{"compound": "monoclinic Al₃GaIn₂N₆", "space_group": "Cm, #8", "method": "PBE", "remark": "doubtful", "directionally averaged hole effective mass (harmonic mean) [m₀]": 1.176}
{"compound": "GdNi5", "space_group": "P6/mmm", "system": "+1.5% uniaxial strain along [11-20]", "experiment": "unstrained GdNi5 (P6/mmm): volume = 13.79 Å³/atom (diffraction)", "method": "MACE-MPA-0 (machine-learned potential)", "cell volume per atom [Å³/atom]": 13.9}